Crystal; Space group; observed; Functional; Volume [Å³/atom]
MnAlSi; P4/nmm; -; GGA-PBEsol; 13.7
La4YCu5; P4/mmm; -; GGA-PBEsol; 22.4
Ti6CuTe2; P-62m; -; GGA-PBEsol; 17.1
CdZn3STe3; Amm2; -; BEEF-vdW; 29.2
BaZnP; C2/m; -; PET-MAD-S 1.6 (machine-learned potential); 27.7
V2WSi3Ge3; C2; -; MACE-MPA-0 (machine-learned potential); 13.8
Hg3STe2; Imm2; -; GGA-PBEsol; 31.2
IrBi2; C2/m; -; GGA-PBEsol; 25.2
BaCa2Au2; I4/mmm; -; r²SCAN; 31.2
Zn2GaMg; P-1; -; r²SCAN; 16.5
Mg2Y3ScPd6; I4mm; -; MACE-MPA-0 (machine-learned potential); 19.4
CsSnS3; P-1; -; r²SCAN; 32.4
Y2Ag2TeS3; Cm; -; PET-OMat-S (machine-learned potential); 23.8
Al3TeSe3; Pm; -; rev-vdW-DF2; 22.9
CsRbO; R3m; -; GGA-PBEsol; 32.5
ZnSe; Fm-3m; ZnSe (F-43m): volume = 22.76 Å³/atom (diffraction); DFT-LDA; 17.9